Simulation summary

Formula & Symmetry & System & observed & Method & Remark & Result \\
\hline
V2MoO8 & No. 35 & uniaxial [100] strain of -0.75% & unstrained V2MoO8 (Cmm2): volume 13.18 Å³/atom (diffraction) & PBEsol+U & - & mean atomic volume 12.9 Å³/atom \\
Ru4CoAu4 & No. 139 & -3.6% biaxial strain parallel to (100), zero out-of-plane strain & - & PET-OMat-S (machine-learned potential) & - & strain energy Es 58.33 meV/atom; average in-plane stress (tensile positive) -18.60 GPa \\
CdSnS & No. 11 & - & - & DFT (LDA) & - & electronic density of states near the Fermi level (within about 0.2 eV) 0.272 states/eV per atom \\
LiO2Br & No. 138 & ε_biax = -1.2% in the (001) plane & - & SCAN & - & calculated min. direct gap 1.833 eV \\
ordered Hf0.75Zr0.25O2 & No. 9 & - & - & HSE06+BSE & - & refractive index at λ = 589 nm from the Bethe–Salpeter equation 2.355 \\
La6In3PSe2 & No. 12 & - & - & DFT-PBEsol & - & wavenumber of the lowest-lying optical phonon at the Brillouin zone centre (negative if imaginary) 38.74 cm^-1 \\
Sc4Ni3In & No. 166 & - & - & PET-OMat-S (machine-learned potential) & - & mean atomic volume 17.5 Å³/atom \\
TiSi3TaC5 & P3m1 & - & - & MACE-MPA-0 (machine-learned potential) & without LO-TO splitting & highest Γ-point phonon frequency 781 cm^-1 \\
La2Sn2O7 pyrochlore & - & +3% strain along the [110] axis, no transverse cell relaxation & - & PET-OMAD-S (machine-learned potential) & - & strain energy Es 8.154 meV/atom; uniaxial stress σ (positive in tension) 5.505 GPa \\
HgAs2 & No. 33 & - & - & hybrid DFT (HSE06) & - & formation enthalpy -0.02 eV per atom \\
HfNbSnS6 & No. 8 & - & - & HSE06+D3(BJ) & - & calculated band gap 0.00 eV \\
Sb2SSe2 & No. 12 & at a pressure of 0.5 GPa & - & r2SCAN+rVV10 & doubtful & harmonic mean of the directional hole effective masses 0.417 m0 \\